First-principles data

r²SCAN+U gives PtNi2O4 (space group Imma, no. 74) a crystallographic density Dx of 8.14 g/cc and a signed distance to the hull of all other phases (positive above) of 42 meV/atom.

r2SCAN meta-GGA gives a (10-17)-oriented surface of Mn2Ti4Hf (space group R-3m, no. 166) a work function Φ of 4.2 eV.

r²SCAN+U predicts that LiZn2CoMn2O8 (space group P43212) (remark: the magnetic order is undecided) has a maximum on-site magnetic moment of 2.58 μ_B, a saturation magnetic polarisation Js of 0.00 T and an energy gain of the FM state over the most stable alternative spin configuration of 0.0 meV per magnetic atom.

r2SCAN meta-GGA gives SnGa2MgO6 (space group Pna2_1, no. 33) a volume per atom of 11 Å³ per atom.

r2SCAN meta-GGA predicts that TaMgN2 (space group Pnnm, no. 58) (spin-restricted) has a calculated minimum direct energy gap of 0.74 eV.

r2SCAN meta-GGA gives Co2MnW (space group Cmcm, no. 63) (spin-restricted) a volume per atom of 12 Å³ per atom.

PET-MAD, harmonic, on a structure that the potential relaxed and DFT didn't predicts that GaZn3N3 (space group P2_1/c, no. 14) has a lowest Γ-point optical phonon frequency from a machine-learned potential (negative if imaginary) of 52 cm⁻¹, a highest Γ-point phonon frequency without LO-TO splitting (machine-learning potential) of 715 cm⁻¹, a MLIP-predicted frequency of the softest cell-doubling mode (negative for an unstable mode) of 29 cm⁻¹, a most negative phonon frequency (MLIP, 0 if no imaginary modes) of 0 cm⁻¹, a maximum phonon frequency (machine-learning potential) of 735 cm⁻¹ and an average vibrational frequency calculated with a machine-learned force field of 316 cm⁻¹.

Experimentally, Mn2Hf (P63/mmc) has a volume of 14.79 Å³/atom (diffraction). r2SCAN meta-GGA predicts that Mn2Hf (space group R-3m, no. 166) has a volume per atom of 16 Å³ per atom.

r2SCAN meta-GGA gives IrFeMn (space group Imm2, no. 44) a net spin moment of 0.1 μB per atom.

r2SCAN meta-GGA gives Co4Mo4Si7 (space group I4/mmm, no. 139) (spin-restricted) a volume per atom of 12 Å³ per atom.

DFT (PBEsol) gives Os3TiO8 (space group P2, no. 3) an E_form of -1.5 eV atom⁻¹.

r2SCAN meta-GGA predicts that Cr6Ru (space group R-3) has an E_form of 0.1 eV atom⁻¹.

r²SCAN+rVV10 predicts that BiYO (space group I4/mmm, no. 139) has an E_form of -2.2 eV atom⁻¹.

Experimentally, CrB (Cmcm) has a formation enthalpy of -75.4 kJ/mol (orthorhombic). r2SCAN meta-GGA gives orthorhombic CrB an E_form of -0.4 eV atom⁻¹.

HSE06 hybrid DFT gives CdMn3Se4 (space group Pmma) an E_form of -0.9 eV atom⁻¹.

r²SCAN+U gives TiGdO3 (space group Cmcm, no. 63) an E_form of -3.5 eV atom⁻¹.

r2SCAN meta-GGA gives InRhCoZr (space group F-43m, no. 216) a net spin moment of 0.0 μB per atom.

r2SCAN meta-GGA gives Ti3GaN4 (space group P-6m2, no. 187) a volume per atom of 10 Å³ per atom.

r2SCAN meta-GGA predicts that Sc2RhIr11Sn2B2 (space group P4mm) has an E_form of -0.5 eV atom⁻¹.

r²SCAN+rVV10 gives CrXeF6 (space group P21/c) a volume per atom of 16 Å³ per atom.

r2SCAN meta-GGA gives MnCo2Ru2B (space group P63/mmc) a net spin moment of 0.0 μB per atom.

r²SCAN+rVV10 predicts that TeS2 (space group P2_12_12, no. 18) has a volume per atom of 27 Å³ per atom.

UppASD on a fit to orders in HSE06 predicts that Os2BaO6 (space group P-31m, no. 162) has a Néel temperature used in the spin-dynamics simulation of 647 K, a frequency of the highest-energy spin-wave excitations at 300 K of 35.0 THz and a linewidth of the highest-frequency magnons at 300 K of 2.5 THz.

r²SCAN+rVV10 predicts that Ti2CN4 (space group Pnma, no. 62) has an E_form of -1.1 eV atom⁻¹.